DFT results

Calculations on CdMnZnSe3 in Imm2, No. 44 with DFT (PBEsol) (remark: not the ground state) yield a volume of 24.9 Å³/atom.
Calculations on HfSi2O6 in C2/c with DFT (PBE) yield a calculated VBM–CBM gap of 5.55 eV.
Calculations on HfN in P6_3/mmc, No. 194 (+0.8% uniaxial strain along [0001]) with DFT (PBE) yield a volume of 11.7 Å³/atom. When unstrained HfN (Fm-3m) is measured, the volume is 11.53 Å³/atom (diffraction).
With DFT (PBEsol), we obtain for NaRbNbSe2 in P3m1 an electronic density of states near the Fermi level (within about 0.2 eV) of 0.528 states/eV per atom.
Calculations on Pb3SnSTe3 in P4/mmm, No. 123 (-0.5% biaxial strain in the (001) plane) with DFT-LDA yield a volume of 29.6 Å³/atom.
Calculations on rock salt TiN in Fm-3m, No. 225 (+1% uniaxial strain along [001], other dimensions held) with MEAM (force field) (remark: without LO-TO splitting) yield a highest-frequency Γ mode without LO–TO splitting of 465 1/cm.
Calculations on WIr2Al in Fm-3m with r2SCAN meta-GGA yield an electronic density of states near the Fermi level (within about 0.2 eV) of 1.266 states/eV per atom and an average vF of 2.730 10⁵ m/s.
With DFT (PBE), we obtain for Ir7Ni in C2/m, No. 12 (-1.2% biaxial strain in the (100) plane) an electronic density of states near the Fermi level (within about 0.2 eV) of 1.040 states/eV per atom.
With DFT (PBE), we obtain for Sr2TiPbO6 in P4/mmm, No. 123 a GH of 79.06 GPa, an E_Hill of 196.2 GPa, an elastic tensor component C11 of 247.2 GPa, an elastic tensor component C12 of 66.69 GPa and an elastic tensor component C13 of 64.33 GPa.
Calculations on InGa2N3 in P3m1 (+2.4% uniaxial strain along [1-100], other dimensions held) with DFT (PBEsol) yield an avg. NN distance rNN of 1.978 Å, a smallest first-neighbour distance of nitrogen of 1.926 Å and a maximum distance from N to its first-shell neighbors of 2.177 Å.
With HSE03, we obtain for YCrAsS in P4/nmm, No. 129 (on the lattice of LaCrAsS) a maximum site-projected spin moment of 3.376 Bohr magnetons.
With PET-MAD-S 1.6 (machine-learned potential), we obtain for YCoGa5 in P4/mmm, No. 123 (remark: without LO-TO splitting) a highest-frequency Γ mode without LO–TO splitting of 249 1/cm.
Calculations on WMoSe2Te2 in P3m1, No. 156 (+2.25% biaxial strain in the (0001) plane, other dimensions held) with rVV10 yield a strain energy per atom of 12.55 meV per atom and a mean in-plane stress (negative in compression) of 3.564 GPa.
With r2SCAN+D3(BJ), we obtain for ZrPtS4 in P2/m, No. 10 (+1.5% biaxial strain in the (100) plane, other dimensions held) a calculated Eg^dir of 1.164 eV.
Calculations on YLuAl2O6 in I-42m, No. 121 (at 10 GPa) with DFT (PBE) yield a lowest ω_opt(Γ) (< 0 if imaginary) of -187.4 1/cm.
With PBE+U, we obtain for CdZnO2 in P3m1 (at 20 GPa) a lowest ω_opt(Γ) (< 0 if imaginary) of 13.61 1/cm.